DFT results

## Pt₁₂TaMg₃ in P4/mmm
r²SCAN results
net magnetic moment μ: 0.0 μB/atom

## Pb₂O₃ in R3̄
r²SCAN results
hydrogenic donor binding energy: 158.6 meV
donor Bohr radius: 3.6 Å
static relative permittivity ε_r screening a point charge: 12.7

## (NH4)3LiSn4F12 in P1
HSEsol results
net magnetic moment μ: 0.0 μB/atom

## Ti₃Zn₂O₈ in R3̄m
HSE results
volume per atom: 11 Å3/atom

## GeSi in Pnma, (010) slab
r²SCAN+rVV10 results
surface energy: 1.4 J/m2

## Os₃Ti₂Ge in P3̄m1
r²SCAN results
shear modulus μ: 145 GPa
modulus of elasticity: 370 GPa

## GaY₅Te₄ in C2/m
r²SCAN+rVV10 results
heat of formation: -1.5 eV/atom

## half-Heusler SnPtHf
HSE results
theoretical minimum direct band gap: 2.47 eV
theoretical band gap including spin-orbit coupling: 1.13 eV

## WBS₄ in P1
HSE06+D3 results
volume per atom: 18 Å3/atom

## Nb₁₂Ta₆LiC₁₅S₆ in P31m
r²SCAN results
Wulff-averaged surface energy: 0.63 J/m2
Wulff area fraction of the main facet family: 78 %
degree of flatness of the equilibrium particle shape: 6.94
equilibrium crystal shape (ECS) elongation: 1
equilibrium morphology sphericity: 0.53
formation energy of a 5 nm nanoparticle: -0.729 eV/atom

## B₂AsP in I4̄2d
the study of doping limits (r²SCAN+rVV10, against HSE06's band edges) results
E_F − E_V at the p-type doping limit: -0.95 eV
depth of the n-type pinning level below the bottom of the conduction band: -0.32 eV

## RbBa₂₃Co₇O₄₀N in Pm
r²SCAN+U results
D_calc: 5.82 g cm⁻³
signed distance to the hull of all other phases (positive above): 15 meV/atom

## Hf₂LiN₃ in Immm
r²SCAN results
shear modulus μ: 140 GPa
modulus of elasticity: 340 GPa

## HgB₁₈As₄P₁₆ in P4̄2m
r²SCAN results
heat of formation: -0.4 eV/atom

## VTiLa₂O₆ in P2₁/c
r²SCAN results
D_calc: 6.42 g cm⁻³
signed distance to the hull of all other phases (positive above): 21 meV/atom
cohesion energy: 6.86 eV/atom
D(E_F): 0.34 per eV per atom

## Ti₉NaS₁₆ in P3̄m1
r²SCAN results
heat of formation: -1.6 eV/atom

## Hf₄BaN₆ in Cmmm
r²SCAN results
theoretical band-gap energy: 1.6 eV

## Be₄TeSe₃ in P3m1
r²SCAN+rVV10 results
heat of formation: -0.8 eV/atom

## V₄TiO₁₂ in R3̄
r²SCAN results
volume per atom: 15 Å3/atom

## Pb₃NiY in I4/mmm
r²SCAN results
heat of formation: -0.2 eV/atom

## Cu₃SbS₃ in P2₁3
r²SCAN+rVV10 results
net magnetic moment μ: 0.0 μB/atom

## RbNb5O13 in P2/c
r²SCAN results
theoretical minimum direct band gap: 3.13 eV

## Fe₃Mn₄MgLa₇O₂₄ in R3
HSE results
heat of formation: -2.7 eV/atom

## Au₃W₈Ti₄ in I4/mmm
GGA-PBEsol results
volume per atom: 16 Å3/atom

## HfGe₃O₈ in P2/c
r²SCAN results
D_calc: 6.98 g cm⁻³
signed distance to the hull of all other phases (positive above): 92 meV/atom
cohesion energy: 5.60 eV/atom

## Rh₁₅OsAs₈ in P4̄2m
r²SCAN results
net magnetic moment μ: 0.0 μB/atom

## ZnBe₂Sr₃Si₃ in Cmcm, (310) slab
r²SCAN results
workfunction: 3.4 eV

## Ba23PdMo8O48 in P4/m
r²SCANh results
volume per atom: 16 Å3/atom

## CaSrBN₂H in Pnma
an estimate of Ce³⁺'s light (PBEsol ΔSCF and a learned potential's force constants, scaled to measurement) results
estimated Ce³⁺ 5d–4f photoluminescence (PL) energy: 1.92 eV

## C₁₂As₄N₁₂IF₃₁ in P1
HSE06+D3 results
net magnetic moment μ: 0.0 μB/atom

## SnLa₃₁O₃₂Se₈S₁₆ in Cm
r²SCAN results
volume per atom: 20 Å3/atom

## Sn₄Ni₄ZrTh₃ in P4̄3m
r²SCAN+rVV10 results
heat of formation: -0.7 eV/atom